{"compound": "C1 Ge2 Hf1 Si2", "space_group": "P3m1, trigonal", "method": "DFT (PBEsol)", "volume [Å³ per atom]": 16.1}
{"compound": "delta2-molybdenum mononitride", "method": "DFT (PBE)", "density of states within about 0.2 eV of the Fermi level [states/eV per atom]": 0.466, "mean Fermi velocity [10⁵ m/s]": 6.952}
{"compound": "KAgSnF6", "space_group": "F-43m", "method": "PET-MAD-S 1.6 (machine-learned potential)", "lowest optical phonon at the zone centre (negative if imaginary) [cm⁻¹]": -77.28}
{"compound": "Co2 Si3 Ta1 Zr2", "space_group": "Cmc21, orthorhombic", "method": "DFT (PBE)", "computed band gap [eV]": 0.00}
{"compound": "Ge1 Mg2 N4 Si1", "space_group": "Pc, monoclinic", "system": "uniaxial strain ε = -1.6% along [100]", "method": "DFT (PBEsol)", "longest distance from N to its first shell of neighbours [Å]": 2.101, "mean transverse strain [%]": 0.370}
{"compound": "Mn1 O6 Pb2 Ti1", "space_group": "P4/mmm, tetragonal", "method": "MACE-MPA-0 (machine-learned potential)", "volume [Å³ per atom]": 12.3}
{"compound": "defect chalcopyrite zinc indium telluride", "system": "under 6 GPa", "method": "DFT (PBEsol)", "lattice constant a [Å]": 5.854, "lattice constant c [Å]": 11.65, "density [g/cm³]": 6.697, "mean distance to the nearest neighbour [Å]": 2.618, "shortest distance from Zn to its first shell of neighbours [Å]": 2.568, "longest distance from Zn to its first shell of neighbours [Å]": 2.568, "experimental value": "ZnIn2Te4 (defect chalcopyrite, I-4) at ambient pressure: a = 6.122, c = 12.24 Å (298 K); ZnIn2Te4 (thiogallate, I-4) at ambient pressure: density 5.82 g/cm³"}
{"compound": "HgAsSe2", "space_group": "R-3m", "method": "PET-OMat-S (machine-learned potential)", "lowest optical phonon at the zone centre (negative if imaginary) [cm⁻¹]": 52.10}
{"compound": "Re1 W3", "space_group": "P4/mmm, tetragonal", "method": "PET-OMat-S (machine-learned potential)", "lowest optical phonon at the zone centre (negative if imaginary) [cm⁻¹]": 59.30}
{"compound": "GeSiO4", "space_group": "I41md", "method": "SCAN", "hole mass (harmonic mean over directions) [m_e]": 1.310}
{"compound": "S4 Sn1 Zr1", "system": "2D form, +0.8% in-plane uniaxial strain perpendicular to the shortest lattice vector", "method": "DFT (PBEsol)", "ionization energy [eV]": 6.50}
{"compound": "TaNbW2S4Se4", "space_group": "P-6m2", "system": "-1.6% biaxial strain in the (0001) plane", "method": "WC", "remark": "doubtful: it includes the strain energy of another functional's geometry", "energy relative to the unstrained cell [meV/atom]": 10.26}
{"compound": "K2Ta2P3Cl3", "space_group": "Amm2", "method": "DFT (PBE)", "density [g/cm³]": 4.560, "mean distance to the nearest neighbour [Å]": 2.652, "lattice constant a [Å]": 8.785, "lattice constant b [Å]": 3.325, "lattice constant c [Å]": 15.94, "mean distance from the K site to its 4 nearest neighbours [Å]": 3.168}
{"compound": "BiSb3Te6", "system": "sheet, +2% biaxial strain in its plane", "method": "DFT (PBEsol)", "electron affinity [eV]": 4.65}
{"compound": "HgZnS2", "space_group": "P3m1", "method": "HSE06@PBE", "computed band gap [eV]": 1.46}
{"compound": "In3 O6 Sc1", "space_group": "R3, rhombohedral", "method": "DFT (PBE)", "lattice constant a [Å]": 5.523, "lattice constant c [Å]": 14.71, "density [g/cm³]": 6.222, "mean distance to the nearest neighbour [Å]": 2.127}
{"compound": "Ca1 O2 Os1 Se1", "space_group": "P4/mmm, tetragonal", "system": "under 6 GPa", "method": "DFT-LDA", "remark": "doubtful", "density of states within about 0.2 eV of the Fermi level [states/eV per atom]": 0.402}
{"compound": "Hf2 N2 O1", "space_group": "C2/c, monoclinic", "system": "biaxial ε_∥ = -1%, (001) plane", "method": "r2SCAN meta-GGA", "longest distance from O to its first shell of neighbours [Å]": 2.305, "strain normal to the (001) plane [%]": 0.909}
{"compound": "SnWS2Se2", "space_group": "P3m1", "system": "on the lattice of SnGeS2Se2", "method": "rVV10", "bulk modulus [GPa]": 34}
{"compound": "L12 PtFe3", "space_group": "Pm-3m", "method": "DFT (PBEsol)", "formation energy [eV per atom]": -0.04}
{"compound": "Al2 As5 In4 Sb1", "space_group": "Cm, monoclinic", "system": "biaxial ε_∥ = -1%, (100) plane", "method": "r2SCAN meta-GGA", "lattice constant a [Å]": 14.18, "lattice constant b [Å]": 4.234, "lattice constant c [Å]": 11.97, "density [g/cm³]": 5.146, "mean distance to the nearest neighbour [Å]": 2.527, "shortest distance from As to its first shell of neighbours [Å]": 2.435}
{"compound": "BiSbO4", "space_group": "Cmmm", "method": "MACE-MPA-0 (machine-learned potential)", "shear modulus (Hill average) [GPa]": 56.98, "Young's modulus (Hill average) [GPa]": 151.2, "Poisson's ratio (Hill average)": 0.326, "longitudinal speed of sound in a polycrystal [km/s]": 5.461, "transverse speed of sound in a polycrystal [km/s]": 2.773, "elastic Debye temperature [K]": 377.4}
{"compound": "Ti3WGe8", "space_group": "Amm2", "method": "SevenNet-0 (machine-learned potential)", "remark": "doubtful: it relaxed to a cell whose proportions differ from the given one's by over 8%", "formation energy [eV per atom]": -0.28}
{"compound": "hcp hafnium", "system": "biaxial ε_∥ = +0.75%, (10-10) plane", "method": "PET-OMAD-S (machine-learned potential)", "energy relative to the unstrained cell [meV/atom]": 1.255, "mean in-plane stress, positive in tension [GPa]": 1.260}
{"compound": "ordered HfS0.25Se1.75", "space_group": "Cm, monoclinic", "system": "biaxial ε_∥ = +2.4%, (100) plane", "method": "PBE+D3(BJ)", "longest distance from Se to its first shell of neighbours [Å]": 2.702, "strain normal to the (100) plane [%]": -1.012}
{"compound": "Cs2NaAlCl6", "space_group": "Fm-3m", "method": "PET-OMat-S (machine-learned potential)", "volume [Å³ per atom]": 28.5}
{"compound": "Ni4GeSi", "space_group": "Pmmn", "system": "+1.6% uniaxial strain along [010]", "method": "DFT (PBE)", "lattice constant a [Å]": 3.955, "lattice constant b [Å]": 5.123, "lattice constant c [Å]": 6.869, "density [g/cm³]": 8.005, "mean distance to the nearest neighbour [Å]": 2.364, "shortest distance from Ni to its first shell of neighbours [Å]": 2.257}
{"compound": "Ga2 Hg1 Sn1", "space_group": "Cm, monoclinic", "method": "vdW-DF2", "remark": "doubtful: it includes the strain energy of another functional's geometry", "formation energy [eV per atom]": 0.23}
{"compound": "Ge1 Mo1 O4", "space_group": "Cmmm, orthorhombic", "method": "DFT-LDA", "elastic Debye temperature [K]": 679.6}
{"compound": "GeSSe", "space_group": "Pc", "method": "PBE+D3(BJ)", "hole mass (harmonic mean over directions) [m_e]": 0.530}
{"compound": "L10 iron platinum", "space_group": "P4/mmm, tetragonal", "method": "DFT (PBE)", "density of states within about 0.2 eV of the Fermi level [states/eV per atom]": 0.672, "mean Fermi velocity [10⁵ m/s]": 5.023, "spin polarisation near the Fermi level [%]": -41.09, "largest spin moment on one atom [μB]": 2.944, "Drude plasma energy (mean over directions) [eV]": 6.516, "Drude plasma energy (in the basal plane) [eV]": 6.756, "experimental value": "ordered moment 2.8 μB (for Fe, by neutron diffraction, on a bulk sample)"}
{"compound": "C6 Cs2 Li1 Mn1 N6", "space_group": "Fm-3m, cubic", "system": "uniaxial strain ε = -2% along [110]", "method": "SevenNet-0 (machine-learned potential)", "volume [Å³ per atom]": 19.5, "experimental value": "unstrained C6 Cs2 Li1 Mn1 N6 (Fm-3m): volume 18.96 Å³/atom (diffraction)"}